Computed values

crystal & symmetry & case & theory & remark & result & expt. \\
\hline
C3H5ClN2Se & P2_1/c & - & rVV10 & - & min. optical phonon freq. at Γ (imag. as negative) 21.53 cm-1 & - \\
CsKMoBr6 & F-43m & - & LDA+U & - & magnetic moment 0.2 μB per atom & - \\
TiNiCu2 & F-43m & - & MS1 & - & D(E) averaged from about 0.2 eV below to about 0.2 eV above EF 0.732 states/eV per atom; average electron speed at the Fermi level 3.769 10⁵ m/s; total energy with respect to the P4/nmm structure 22.42 meV/atom & - \\
Ti2PtSe6 & C2/m & at 6 GPa & r2SCAN+D3(BJ) & - & cell volume per atom 20 Å3/atom & - \\
Al8Sb7As & Fmm2 & - & GGA-PBEsol & - & min. optical phonon freq. at Γ (imag. as negative) 58.86 cm-1 & - \\
Ta3W2Mo3 & Imm2 & +1% biaxial strain in the (010) plane & r²SCAN & - & D(E) averaged from about 0.2 eV below to about 0.2 eV above EF 0.522 states/eV per atom; elastic strain energy 3.795 meV/atom; average in-plane stress (tensile positive) 3.795 GPa & - \\
ScCr2AlO6 & R3 & +1.6% strain along [0001], no Poisson relaxation & LDA+U & - & magnetic moment 0.6 μB per atom & - \\
Hf2Pt2S3Se5 & P3m1 & - & PET-MAD-S 1.6+D3(BJ) (machine-learned potential) & without LO-TO splitting & highest-frequency Γ mode without LO–TO splitting 320 cm-1 & - \\
BaAu2O2 & I4_1/amd & - & r²SCAN & - & cell volume per atom 19 Å3/atom & - \\
3R-WS2 & - & uniaxially strained by +1.5% along [1-100] & HSE06+D3 & - & lattice parameter a 3.177 Å; c lattice constant 18.85 Å; mass density 7.562 g/cm3; mean distance to the closest neighbouring atom 2.391 Å; shortest S–neighbor distance in the first coordination shell 2.391 Å; longest S bond length in the first coordination shell 2.404 Å & unstrained WS2 (3R, R3m): density 7.73 g/cm³; unstrained WS2 (rhombohedral, R3m): a = 3.162, c = 18.5 Å \\
TiMnPd6 & P4/mmm & - & WC & - & magnetic moment 0.5 μB per atom & - \\
HgAsSb & P3m1 & (0001)-plane biaxial strain: +2% & GGA-PBEsol & - & average in-plane stress (tensile positive) 1.203 GPa & - \\
AlB2-type CrB2 & - & uniaxially strained by -1% along [0001] & LAK & - & D(E) averaged from about 0.4 eV below to about 0.4 eV above EF 0.438 states/eV per atom; maximum spin magnetic moment on a single atom 2.202 μ_B & unstrained CrB2 (hexagonal C32 (AlB2-type), P6/mmm): ordered moment 0.5 μB (single crystal, for Cr, neutron scattering) \\
W3Co3Al2 & R32 & - & MACE-MPA-0 (machine-learned potential) & - & min. optical phonon freq. at Γ (imag. as negative) -48.15 cm-1 & - \\
Fe3Pt12Al & P4/mmm & (001)-plane biaxial strain: +2.25% & GGA-PBEsol & - & magnetic moment 0.3 μB per atom & - \\
Lu2Ge2Te7 & C2/m & - & PET-OMAD-S (machine-learned potential) & - & cell volume per atom 36 Å3/atom & - \\
Zr2PdCu3Al2 & P3m1 & - & HSE & - & cell volume per atom 16 Å3/atom & - \\
Ti2TaSn & P42/mmc & - & PET-OMat-S (machine-learned potential) & doubtful: the cell is unstable against strain in DFT & shear modulus (VRH average) 19.64 GPa; E_Hill 56.02 GPa; elastic stiffness coefficient c11 200.2 GPa; elastic stiffness coefficient c12 95.54 GPa; elastic stiffness coefficient c13 77.22 GPa; elastic stiffness coefficient c33 233.6 GPa & - \\
CsHg4Bi3 & P4/mmm & - & optB86b-vdW & doubtful & D(E) averaged from about 0.2 eV below to about 0.2 eV above EF 0.481 states/eV per atom & - \\
Ba6ScPbO2 & P4/mmm & ordered, space group P4/mmm, 67% unlike pairs & PET-OMat-S (machine-learned potential) & - & relative energy E_rel (reference: Fm-3m ordering) 1.977 meV/atom & - \\
D019 Fe3Ga & P63/mmc & - & MS-PBEl & - & magnetic moment 1.7 μB per atom & - \\
Pb3CdTe4 & R-3m & - & GFN1-xTB (tight binding) & - & B0 77 GPa & - \\
GeSi4C5 & P3m1 & - & evGW@r2SCAN & - & calculated Eg (direct) 4.261 eV & - \\
In3GaSb4 & P4/mmm & - & PET-MAD-S 1.6 (machine-learned potential) & - & min. optical phonon freq. at Γ (imag. as negative) 23.36 cm-1 & - \\